compound	space group	system	experiment	theory	remark	result
ZnPbHg4S2Se4	Cm	-	-	PET-OMat-S (machine-learned potential)	-	mean atomic volume 29.5 Å3/atom
Sc₃SbIn₂F₁₄	Imm2	at 15 GPa	-	HSE06	-	calculated lowest direct band-gap energy E_dir 4.511 eV
CdHgSTe	P3m1	+0.5% biaxial strain in the (11-20) plane	-	Stillinger-Weber (force field)	without LO-TO splitting	highest optical phonon frequency at Γ 347 cm^-1
WPd6Ga	P4/mmm	-2% biaxial strain in the (100) plane	-	MACE-MPA-0 (machine-learned potential)	-	energy relative to the unstrained structure 10.15 meV per atom; half-trace of the in-plane stress tensor (compression negative) -5.581 GPa
BiAs₇O₁₂	P1	-	-	r²SCAN+D3(BJ)	-	formation energy from the elements -1.27 eV per atom
Hg₃TeSe₂	Cmc2₁	-	-	LDA	doubtful: it includes the strain energy of another functional's geometry	formation energy from the elements -0.13 eV per atom
Co₉AgCu₂	P1̄	P-1 order with 67% unlike pairs	-	EAM (force field)	-	vt (polycrystal) 2.360 km s⁻¹; ΘD (elastic) 346.7 K
Sr₂AuSbO₆	C2/m	-	-	HSE06	-	calculated lowest direct band-gap energy E_dir 3.584 eV; reciprocal of the direction-averaged inverse hole effective mass 2.878 mₑ
Au2LiSb	P4/mmm	-	-	r²SCAN	-	crystal density 11.56 g cm⁻³; average nearest-neighbor distance 2.811 angstrom; a-axis lattice constant 3.596 angstrom; unit cell dimension c 5.806 angstrom; mean bond length between the Li site and its 8 nearest neighbours 2.885 angstrom
TiNbRh₆In₄	Pmmm	-	-	HISS	doubtful: it includes the strain energy of another functional's geometry	ΔE vs. I4/mmm order 5.300 meV per atom
GeSiO4	I41md	+3% biaxial strain in the (001) plane, other dimensions held	-	r²SCAN0	-	calculated lowest direct band-gap energy E_dir 5.894 eV
Cs₂Rb₂AgAuP₂	C2	-	-	HSE06	-	mean atomic volume 33.8 Å3/atom
Mg₂Sc₂Hf	I4/mmm	-	-	PET-MAD-S 1.6 (machine-learned potential)	-	elastic stiffness coefficient c44 48.42 GPa; polycrystalline Poisson's ratio ν (Hill average) 0.278; longitudinal sound velocity vl (polycrystalline) 4.381 km s⁻¹; vt (polycrystal) 2.429 km s⁻¹; ΘD (elastic) 281.5 K
Fe	Fm3̄m	spins parallel	Fe (Im-3m): volume 11.76 Å³/atom (298 K, diffraction)	PBEsol	-	mean atomic volume 9.8 Å3/atom
Mn₆S₄SeTe	Cm	-	-	SevenNet-0 (machine-learned potential)	not the ground state	mean atomic volume 24.6 Å3/atom
MgZnSiAl2	I4mm	+3% uniaxial strain along [110], other dimensions held	-	HSE06	-	calculated electronic band gap 0.00 eV